Calculated properties

[LDA (VWN)] RhCo (R-3m): density of states within about 0.2 eV of the Fermi energy = 1.614 states/eV per atom, avg. Fermi velocity v_F = 3.570 10⁵ m/s, spin polarization near the Fermi level = -6.98 %, maximum spin magnetic moment on a single atom = 1.586 μB
[DFT-PBEsol] B32 lithium aluminide: density of states within about 0.2 eV of the Fermi energy = 0.178 states/eV per atom, avg. Fermi velocity v_F = 5.497 10⁵ m/s, melting temperature = 874.2 K [observed: melting point = 973 K]
[DFT-PBE] InCo3BiS2 (R-3m), +3% (0001) biaxial strain, out-of-plane dimension fixed: density of states within about 0.2 eV of the Fermi energy = 0.419 states/eV per atom, spin polarization near the Fermi level = 40.69 %, maximum spin magnetic moment on a single atom = 0.367 μB
[DFT-PBE] CdBi2O6 (C2/m) (remark: doubtful): density of states within about 0.2 eV of the Fermi energy = 0.056 states/eV per atom